compound	space group	system	theory	remark	result	measured
orthorhombic MgBaF4	Cmcm, orthorhombic	uniaxially strained by +3% along [010], zero transverse strain	HSE06	-	calculated lowest direct band-gap energy E_dir 9.057 eV; E(ε) − E(0) 2.175 meV per atom; uniaxial stress (tension positive) 1.974 GPa	unstrained MgBaF4 (Cmc21): optical gap = 9.5 eV (absorption onset from transmission and excitation spectra)
monoclinic In2SrBa2As4	C2/m, monoclinic	-	PBEsol	doubtful: the gap is so narrow that the bands may be crossed or inverted	calculated lowest direct band-gap energy E_dir 0.087 eV	-
trigonal Sc6SeTe8	P3m1, trigonal	(0001)-plane biaxial strain: +2%	HSE06	-	calculated lowest direct band-gap energy E_dir 1.821 eV	-
WMoS3Te	-	sheet	GLLB-SC	-	calculated lowest direct band-gap energy E_dir 1.948 eV	-
BaCaSr2Zn2Bi4	Cm	-	mTASK	-	calculated lowest direct band-gap energy E_dir 0.783 eV	-
monoclinic C8H6N2S6	P21/c, monoclinic	external pressure of 0.5 GPa	DSH	-	calculated lowest direct band-gap energy E_dir 1.802 eV	-
orthorhombic ordered SrSe0.25Te0.75	Cmmm, orthorhombic	at the lattice parameters of Ca4SeTe3	HSE06	-	calculated lowest direct band-gap energy E_dir 1.881 eV	-
tetragonal Cs2HI	P4/mbm, tetragonal	biaxially strained by +1% in the (001) plane, cell otherwise fixed	AM05	-	calculated lowest direct band-gap energy E_dir 3.010 eV	-
hexagonal ScNaSe2	P63/mmc, hexagonal	at the lattice parameters of NaScS2	HSE06	-	calculated lowest direct band-gap energy E_dir 2.859 eV	-
hexagonal ordered Mg0.5Zn0.5S0.5Se0.5	P63mc, hexagonal	-	HSE06	-	calculated lowest direct band-gap energy E_dir 3.106 eV; median energy of optical excitations 7.441 eV	-
triclinic C6H14N4O4Te2	P-1, triclinic	-	RS-DDH	-	calculated lowest direct band-gap energy E_dir 3.961 eV	-
trigonal GeSc4Se7	P-3m1, trigonal	uniaxial [11-20] strain of +0.75%	HSE06	-	calculated lowest direct band-gap energy E_dir 1.926 eV	-
monoclinic BiNa6K6As3	Cm, monoclinic	at the lattice parameters of K6Na6BiSb3	HSE06	-	calculated lowest direct band-gap energy E_dir 0.313 eV	-
CdTe	R3m	-	LDA	-	calculated lowest direct band-gap energy E_dir 0.693 eV	CdTe (cubic, F-43m): band gap = 1.45 eV
rhombohedral HfTeHI	R3m, rhombohedral	+6.75% [1-100]/[0001] shear strain	HSE06+D3	-	calculated lowest direct band-gap energy E_dir 2.658 eV; orientationally averaged effective hole mass (harmonic average) 0.547 m0; E(ε) − E(0) 2.855 meV per atom; tangential stress 0.657 GPa	-
PbZnO2	P4mm	-	rev-vdW-DF2	-	calculated lowest direct band-gap energy E_dir 0.915 eV	-
monoclinic Zr3PbBa2O9	C2, monoclinic	(100)-plane biaxial strain: +3.6%	HSE06	-	calculated lowest direct band-gap energy E_dir 5.037 eV	-
wolframite-type GaTaO4	P2/c	-1% biaxial strain in the (010) plane	HSE06	-	calculated lowest direct band-gap energy E_dir 5.483 eV; E(ε) − E(0) 2.601 meV per atom; average in-plane stress (σxx + σyy)/2 (tensile > 0) -3.950 GPa	-
orthorhombic Ga2BPAs2	Imm2, orthorhombic	(001)-plane biaxial strain: +3%	r2SCAN+D3(BJ)	-	calculated lowest direct band-gap energy E_dir 0.886 eV	-
tetragonal Ga2Ca3O6	I4/mmm, tetragonal	uniaxial [100] strain of +1%	HSE06	-	calculated lowest direct band-gap energy E_dir 4.073 eV; median energy of optical excitations 10.34 eV	-
trigonal Zr3S2Se2Te2	P-3m1, trigonal	(0001)-plane biaxial strain: +2%	HSEsol	-	calculated lowest direct band-gap energy E_dir 0.820 eV	-
trigonal Cu2ThAs2	P-3m1, trigonal	-	PBEsol	doubtful: the gap is so narrow that the bands may be crossed or inverted	calculated lowest direct band-gap energy E_dir 0.574 eV	-
rhombohedral Mg2Cd5Te7	R3m, rhombohedral	-	PBEsol	-	calculated lowest direct band-gap energy E_dir 0.945 eV	-
orthorhombic CdK2Ge	Cmcm, orthorhombic	-	r2SCAN0	-	calculated lowest direct band-gap energy E_dir 1.478 eV	-
tetragonal K3SiBr7	P4/mbm, tetragonal	-	HSE06@PBE	-	calculated lowest direct band-gap energy E_dir 2.983 eV	-
tetragonal ordered NaIn0.5Ga0.5Se2	I-4, tetragonal	-	OFR2	-	calculated lowest direct band-gap energy E_dir 1.856 eV	-
rhombohedral In4ZnP4Se	R3m, rhombohedral	(0001)-plane biaxial strain: +2.4%	revTPSS	-	calculated lowest direct band-gap energy E_dir 0.532 eV	-
triclinic NbBiPb2O6	P-1, triclinic	at the lattice parameters of Ba2BiNbO6	HSE06	-	calculated lowest direct band-gap energy E_dir 2.883 eV	-
Ga2Al2NP3	Cm	-	HSE12s	-	calculated lowest direct band-gap energy E_dir 1.184 eV	-
LiNbO3-type MnTiO3	-	biaxially strained by -2.4% in the (0001) plane, cell otherwise fixed	r2SCAN	-	calculated lowest direct band-gap energy E_dir 1.439 eV	-
TeF6	Im-3m	at 6 GPa	GW (G0W0@HSE06)	-	calculated lowest direct band-gap energy E_dir 11.03 eV	-
Sn2H2Cl4	P21/c	-	HSE06	-	calculated lowest direct band-gap energy E_dir 4.362 eV; orientationally averaged effective hole mass (harmonic average) 1.862 m0	-